Simulation summary

- elpasolite (K₂NaAlF₆): CHGNet 0.3.0 (machine-learned potential) isotropic aggregate VP 5.075 km s⁻¹, transverse elastic wave velocity in the polycrystal 2.865 km s⁻¹, Debye temperature from elastic constants 393.2 K
- AuCu3-type YPt₃: PET-MAD-S 1.6 (machine-learned potential) isotropic aggregate VP 3.905 km s⁻¹, transverse elastic wave velocity in the polycrystal 2.065 km s⁻¹, Debye temperature from elastic constants 265.6 K
- T2-MgAl2C2 in P-3m1, +2% uniaxial strain along [11-20]: DFT (PBEsol) isotropic aggregate VP 9.299 km s⁻¹, transverse elastic wave velocity in the polycrystal 5.595 km s⁻¹, Debye temperature from elastic constants 816.1 K
- Co2P in Fm-3m: SevenNet-0 (machine-learned potential) isotropic aggregate VP 6.222 km s⁻¹, transverse elastic wave velocity in the polycrystal 2.796 km s⁻¹, Debye temperature from elastic constants 415.6 K
- AlGa₃P₄ in #215: PET-OMAD-S (machine-learned potential) isotropic aggregate VP 6.121 km s⁻¹, transverse elastic wave velocity in the polycrystal 3.463 km s⁻¹, Debye temperature from elastic constants 421.0 K
- L12 ScPd3 in Pm-3m: PET-OMAD-S (machine-learned potential) isotropic aggregate VP 4.830 km s⁻¹, transverse elastic wave velocity in the polycrystal 2.513 km s⁻¹, Debye temperature from elastic constants 336.7 K
- antiperovskite Sr₃NSb, +2.4% biaxial strain parallel to (111): DFT (PBEsol) isotropic aggregate VP 4.457 km s⁻¹, transverse elastic wave velocity in the polycrystal 2.839 km s⁻¹, Debye temperature from elastic constants 306.0 K
- ZnO in #216, P = 1.5 GPa: PET-OMAD-S (machine-learned potential) isotropic aggregate VP 5.866 km s⁻¹, transverse elastic wave velocity in the polycrystal 2.536 km s⁻¹, Debye temperature from elastic constants 376.0 K [experimental value: ZnO (P63mc) at ambient pressure: longitudinal speed of sound 6350 m/s, transverse speed of sound 3 km/s, Debye temperature 414 K (calorimetric, T→0 limit from published cryogenic heat capacities)]
- ZrPtGe in #216, -2% biaxial strain parallel to (111): DFT (PBEsol) isotropic aggregate VP 5.012 km s⁻¹, transverse elastic wave velocity in the polycrystal 2.515 km s⁻¹, Debye temperature from elastic constants 316.2 K
- YCu in Pm-3m: MACE-MPA-0 (machine-learned potential) isotropic aggregate VP 4.443 km s⁻¹, transverse elastic wave velocity in the polycrystal 2.413 km s⁻¹, Debye temperature from elastic constants 288.9 K [experimental value: YCu (Pnma): Debye temperature 260 K (calorimetric, calorimetry 2-80 K)]
- half-Heusler MgPtSb: PET-OMAD-S (machine-learned potential) isotropic aggregate VP 3.928 km s⁻¹, transverse elastic wave velocity in the polycrystal 1.945 km s⁻¹, Debye temperature from elastic constants 237.2 K
- TaWMoRu in #216: MACE-MPA-0 (machine-learned potential) isotropic aggregate VP 5.348 km s⁻¹, transverse elastic wave velocity in the polycrystal 2.538 km s⁻¹, Debye temperature from elastic constants 338.1 K
- AlBP₂ in #156, +1% biaxial strain parallel to (112̄0): DFT (PBEsol) isotropic aggregate VP 8.718 km s⁻¹, transverse elastic wave velocity in the polycrystal 5.255 km s⁻¹, Debye temperature from elastic constants 686.5 K
- α-Cr, P = 4 GPa: PET-OMAD-S (machine-learned potential) isotropic aggregate VP 7.076 km s⁻¹, transverse elastic wave velocity in the polycrystal 3.524 km s⁻¹, Debye temperature from elastic constants 530.5 K [experimental value: Cr (A2 (bcc), Im-3m) at ambient pressure: longitudinal speed of sound 6850 m/s, or 6.85 km/s (323 K); Cr (Im-3m) at ambient pressure: transverse speed of sound 4005 m/s, or 4.005 km/s (293 K), Debye temperature 630 K (low-temperature value)]
- MgZnO₂ in #187, [11̄00] axis strained uniaxially by +1%: DFT (PBEsol) isotropic aggregate VP 6.848 km s⁻¹, transverse elastic wave velocity in the polycrystal 3.391 km s⁻¹, Debye temperature from elastic constants 506.6 K
- Y₃AgIr₂ in #164: DFT (PBEsol) isotropic aggregate VP 4.168 km s⁻¹, transverse elastic wave velocity in the polycrystal 2.088 km s⁻¹, Debye temperature from elastic constants 255.6 K
- TaMo in Pm-3m: DFT (PBEsol) isotropic aggregate VP 5.107 km s⁻¹, transverse elastic wave velocity in the polycrystal 2.514 km s⁻¹, Debye temperature from elastic constants 331.3 K
- NbMo₂B₆ in #166: DFT (PBE) isotropic aggregate VP 8.450 km s⁻¹, transverse elastic wave velocity in the polycrystal 4.812 km s⁻¹, Debye temperature from elastic constants 766.4 K
- perovskite BaSnO₃, P = 10 GPa: PET-OMAD-S (machine-learned potential) isotropic aggregate VP 6.678 km s⁻¹, transverse elastic wave velocity in the polycrystal 3.818 km s⁻¹, Debye temperature from elastic constants 533.8 K [experimental value: BaSnO3 (Pm-3m): Debye temperature 497 K (single crystal, calorimetric, flux-grown, undoped); BaSnO3 (Pm-3m) at ambient pressure: transverse speed of sound 3.814 km/s (polycrystal, 95% dense, ultrasonic pulse-echo); BaSnO3 (cubic, Pm-3m) at ambient pressure: longitudinal speed of sound 6373 m/s (ceramic, ultrasonic pulse-echo)]
- B2 ScRh: DFT (PBEsol) isotropic aggregate VP 5.540 km s⁻¹, transverse elastic wave velocity in the polycrystal 2.786 km s⁻¹, Debye temperature from elastic constants 367.7 K [experimental value: Debye temperature 409 K (CsCl type, calorimetric, extrapolated to 0 K)]
- MgSr in #221: PET-OMAD-S (machine-learned potential) isotropic aggregate VP 3.665 km s⁻¹, transverse elastic wave velocity in the polycrystal 2.111 km s⁻¹, Debye temperature from elastic constants 213.2 K
- Lu2ZrB6 in R-3m: DFT (PBEsol) isotropic aggregate VP 7.417 km s⁻¹, transverse elastic wave velocity in the polycrystal 4.852 km s⁻¹, Debye temperature from elastic constants 720.6 K
- rock-salt KF: DFT (PBE) isotropic aggregate VP 4.635 km s⁻¹, transverse elastic wave velocity in the polycrystal 2.633 km s⁻¹, Debye temperature from elastic constants 321.3 K [experimental value: longitudinal speed of sound 4.64 km/s (at 298 K), transverse speed of sound 2.59 km/s (at 298 K), Debye temperature 336 K (measured at about half the Debye temperature)]
- CsK₃H₄ in #221: DFT (PBEsol) isotropic aggregate VP 3.484 km s⁻¹, transverse elastic wave velocity in the polycrystal 2.111 km s⁻¹, Debye temperature from elastic constants 238.0 K
- B2NP in P-4m2, -1% biaxial strain in the (001) plane: DFT (PBEsol) isotropic aggregate VP 12.82 km s⁻¹, transverse elastic wave velocity in the polycrystal 8.145 km s⁻¹, Debye temperature from elastic constants 1312 K
- Ag, P = 9 GPa: PET-OMAD-S (machine-learned potential) isotropic aggregate VP 4.442 km s⁻¹, transverse elastic wave velocity in the polycrystal 2.120 km s⁻¹, Debye temperature from elastic constants 284.6 K [experimental value: Ag (Fm-3m) at ambient pressure: longitudinal speed of sound 3600 m/s (typical value), transverse speed of sound 1610 m/s, or 1.61 km/s (298 K), Debye temperature 220 K (approximate, rounded value)]
- wurtzite AlN in P63mc, +1.5% biaxial strain in the (0001) plane: DFT (PBEsol) isotropic aggregate VP 10.34 km s⁻¹, transverse elastic wave velocity in the polycrystal 6.059 km s⁻¹, Debye temperature from elastic constants 907.8 K [experimental value: unstrained AlN (P63mc): longitudinal speed of sound 10.92 km/s (single crystal, average of measured single-crystal elastic constants), transverse speed of sound 6.27 km/s (ceramic, density 3.23 g/cm3), Debye temperature 1150 K (298 K)]
- ZrCoAs in F-43m: PET-OMat-S (machine-learned potential) isotropic aggregate VP 5.698 km s⁻¹, transverse elastic wave velocity in the polycrystal 3.329 km s⁻¹, Debye temperature from elastic constants 431.2 K
- SrB6 in Pm-3m: PET-OMAD-S (machine-learned potential) isotropic aggregate VP 9.077 km s⁻¹, transverse elastic wave velocity in the polycrystal 5.777 km s⁻¹, Debye temperature from elastic constants 866.6 K [experimental value: Debye temperature 889 K]
- In₄P₃Bi in #215: PET-OMAD-S (machine-learned potential) isotropic aggregate VP 3.885 km s⁻¹, transverse elastic wave velocity in the polycrystal 2.034 km s⁻¹, Debye temperature from elastic constants 222.7 K
- LuZr₂B₆ in #166: DFT (PBEsol) isotropic aggregate VP 8.405 km s⁻¹, transverse elastic wave velocity in the polycrystal 5.492 km s⁻¹, Debye temperature from elastic constants 823.2 K
- SiTi₃N₂ in #38: r2SCAN meta-GGA isotropic aggregate VP 7.110 km s⁻¹, transverse elastic wave velocity in the polycrystal 2.904 km s⁻¹, Debye temperature from elastic constants 409.6 K